GdB₆ [Pm3̄m, #221] was studied in revPBE+D3, where its Gd spin moment equals 6.78 μB. Measurements on GdB6 (Pm-3m) find an ordered moment of 6.9 μB (for Gd, neutron diffraction).
Within BLYP, Cr2GeC MAX phase [P63/mmc] is found to have an E_form of 0.03 eV atom⁻¹.
ErPt₃ [Pm3̄m, #221] was studied in B3LYP, where its atomic volume equals 17.7 Å³/atom. Experiment gives ErPt3 (Pm-3m) a volume of 16.63 Å³/atom (diffraction).
rutile MnF₂ was studied in r²SCANh, where its rigidity modulus μ of the isotropic aggregate equals 30.5 GPa, its isotropic Young's modulus equals 82.9 GPa, its polycrystalline Poisson's ratio ν equals 0.360, its elastic stiffness c11 equals 111 GPa, its elastic stiffness c12 equals 90.6 GPa and its elastic stiffness c13 equals 80.4 GPa. When MnF2 (P42/mnm) is measured, the shear modulus is 29.99 GPa (rutile, 293 K, Hill average of single-crystal constants, pulse ultrasonic), the Poisson's ratio is 0.343 (rutile, 298 K, Hill average from single-crystal elastic constants, resonance), the C11 is 103 GPa (rutile, single crystal, ultrasonic light diffraction), the C12 is 79.7 GPa (295 K, average of earlier room-temperature measurements) and the C13 is 72.6 GPa (single crystal, 200 K, ultrasonic velocity).
1T-ZrS₂ [P3̄m1, #164] was studied in BLYP (remark: it relaxed far from the starting structure; the highest polar mode's), where its zone-center transverse-optic mode frequency ωTO equals 313 cm^-1.
Within PET-OMat, Reuss's bound at 300 K, on a structure that the potential relaxed and DFT didn't, khatyrkite (CuAl₂) is found to have a K0 of 91 GPa. As measured, it has a bulk modulus of 117 GPa (powder, equation of state fit).
Within PET-OMat, harmonic, on a structure that the potential relaxed and DFT didn't, Ta₄AlC₃ MAX phase (remark: without LO-TO splitting) is found to have an ω_max(Γ) of 693 cm^-1. Experimentally, Ta4AlC3 (P63/mmc) has a highest zone-centre phonon of 685 cm⁻¹ (α, highest Raman-active mode, E1g, Raman spectroscopy).
sinoite (Si₂ON₂) was studied in DFT-PBEsol, where its K0 equals 125 GPa.